Sn2CrTe2F2 (space group P-4m2) | GGA-PBEsol (remark: not the ground state) | volume 22 Å³ per atom
tungsten(IV) selenide (space group P-6m2, hexagonal), (0001) biaxial strain, ε = +3% | PET-OMat-S+D3(BJ) (machine-learned potential) | volume 21 Å³ per atom [measured: unstrained WSe2 (P63/mmc): volume = 20.15 Å³/atom (diffraction)]
Al4SnSiTe2 (space group I-4, tetragonal) | r²SCAN | volume 28 Å³ per atom
MgCd2Ni2O5 (space group Cm, monoclinic) | GGA-PBEsol | volume 12 Å³ per atom